Within MS2, PtSe2 (platinum diselenide) (space group #164) is found to have an atomic volume of 23.6 Å³ per atom. Measurements on it find a volume of 20.18 Å³/atom (diffraction).
Within RPBE, NaInSe2 (space group #166) is found to have a ΔH_f of -0.75 eV per atom.
Within rVV10, uvarovite (Ca3Cr2Si3O12) is found to have an atomic volume of 11.1 Å³ per atom. When it is measured, the volume is 10.79 Å³/atom (diffraction).
Within BLYP, ZnTe (space group F-43m) is found to have an a-axis lattice constant of 6.315 angstrom. In experiments on it, a = 6.1 Å (bulk).
C54 TiSi2 (space group Fddd) was studied in r²SCAN+D4, where its atomic volume equals 13.8 Å³ per atom. When it is measured, the volume is 14.14 Å³/atom (diffraction).
ZnIn2Te4 (zinc indium telluride) (space group #82) was studied in BLYP, where its a-axis lattice constant equals 6.435 angstrom and its unit-cell parameter c equals 13.005 angstrom. Experiment gives it a = 6.122, c = 12.24 Å (defect chalcopyrite, 298 K).
farringtonite trimagnesium phosphate (space group #14) was studied in vdW-DF2, where its a-axis lattice constant equals 5.152 angstrom, its cell length b equals 8.368 angstrom, its unit-cell parameter c equals 8.976 angstrom and its lattice angle β equals 120.63 °. As measured, Mg3(PO4)2 (P21/c) has a = 10.215, b = 4.739, c = 5.907 Å (chopinite (Mg-sarcopside), Mg3(PO4)2-II, 298 K, P21/a setting, powder XRD, on the paper's own axes).
Within HSE06+D3, paraelectric antimony sulfoiodide is found to have a compression modulus of 26 GPa.
Within PBE+D3, Li2GeO3 (lithium metagermanate) (space group #36) is found to have a theoretical bandgap of 3.72 eV. In the lab, it shows an optical gap of 6.0 eV.
Within r2SCAN, V5Si3 (space group I4/mcm) is found to have a ΔH_f of -0.61 eV per atom. Experiment gives V5Si3 (I4/mcm) a formation enthalpy of -400 kJ/mol, or -0.52 eV/atom (298 K).
A15 triniobium aluminide (space group #223) was studied in r²SCAN+rVV10, where its magnetic moment per atom equals 0.00 μB/atom.
CsTa3O6(SeO3)2 (space group #164) was studied in r2SCAN, where its theoretical bandgap equals 3.16 eV.
NaSi3BO8 (space group P-1) was studied in r2SCAN, where its atomic volume equals 11.3 Å³ per atom. As measured, it has a volume of 11.33 Å³/atom (diffraction).
SrMgSnSe4 (space group #43) was studied in r²SCAN+D3, where its ΔH_f equals -1.30 eV per atom.
LuCo3 (space group #166) was studied in HSEsol, where its a-axis lattice constant equals 5.038 angstrom and its unit-cell parameter c equals 23.409 angstrom. Measurements on LuCo3 (R-3m) find a = 4.955, c = 24.101 Å (PuNi3 type, X-ray diffraction).
CeRhIn5 (space group #123) was studied in revPBE+D3, where its ΔH_f equals -0.42 eV per atom.
cubic lanthana was studied in PBE0, where its ΔH_f equals -3.57 eV per atom. In the lab, La2O3 (P-3m1) shows a formation enthalpy of -1792 kJ/mol (powder, 298.15 K, assessed combustion and solution calorimetry).
Within PBE, greenockite (cadmium sulphide) is found to have an ε_∞ of 6.09. Experimentally, it has an electronic permittivity of 5.32.
Within r²SCANh, β-cadmium tellurite (at the r2SCAN geometry) is found to have a theoretical bandgap of 3.76 eV. In the lab, CdTeO3 (phase not stated) shows a band gap of 3.9 eV (direct).
GdFe3(BO3)4 (space group R32) was studied in r²SCAN+U, with Gd³⁺ and U = 5 eV, where its theoretical bandgap equals 2.68 eV.
Within PBEsol, dimorphite (As4S3) (space group Pnma) is found to have an atomic volume of 25.6 Å³ per atom. Measurements on it find a volume of 26.08 Å³/atom (diffraction).
Within r²SCAN+rVV10, K2Mo2O7 (space group P-1) is found to have a ΔH_f of -2.27 eV per atom.
Within MACE-MPA-0 (a learned potential that was trained on PBE), at its own relaxed structure and not DFT's, RbBO2 (rubidium metaborate) (space group #167) is found to have a ΔH_f of -2.24 eV per atom. Measurements on it find a formation enthalpy of -2.516 eV/atom (298 K).
olivine-type beryllium aluminate was studied in B3LYP, where its a-axis lattice constant equals 9.453 angstrom, its cell length b equals 5.501 angstrom and its unit-cell parameter c equals 4.437 angstrom. As measured, it has a = 9.402, b = 5.475, c = 4.426 Å (diffraction, on the paper's own axes).
Within HSE06, galena (lead(II) sulfide) (space group #225) (geometry optimized at the r²SCAN+rVV10 level) is found to have a theoretical direct band gap of 0.80 eV. As measured, it has a smallest direct gap of 0.41 eV (rocksalt, 300 K).
ZrSe3 (space group P21/m) was studied in r2SCAN, where its ΔH_f equals -1.24 eV per atom.
Within rVV10, diamond cubic silicon (remark: the same as without the splitting, since it has no polar mode) is found to have a highest zone-center phonon frequency with LO-TO splitting of 498 cm⁻¹. When it is measured, the zone-centre LO phonon is 519.2 cm⁻¹ (diamond).
B1 zirconium nitride was studied in r²SCAN+D3, where its ΔH_f equals -2.01 eV per atom. In the lab, it shows a formation enthalpy of -365.3 kJ/mol (298 K, NIST-JANAF thermochemical tables).
A15 vanadium-gallium was studied in LAK, where its a-axis lattice constant equals 4.905 angstrom. In the lab, it shows a = 4.82 Å (powder).
Within r²SCAN+rVV10, wolframite-type iron tungstate is found to have a ΔH_f of -2.08 eV per atom. Measurements on it find a formation enthalpy of -1155 kJ/mol (powder, 298.15 K).
bismuthinite (bismuth(III) sulfide) (space group #62) was studied in PBEsol, where its orientation-averaged shear modulus G equals 20.9 GPa, its Young's modulus (isotropic average) equals 52.9 GPa, its polycrystalline Poisson's ratio ν equals 0.268, its elastic tensor component C11 equals 46.7 GPa, its elastic tensor component C12 equals 24.7 GPa and its elastic tensor component C13 equals 20.4 GPa. Experiment gives it a Young's modulus of 41.5 GPa.
Within PBE0, defect chalcopyrite HgIn2Te4 (space group #82) is found to have a ΔH_f of -0.44 eV per atom.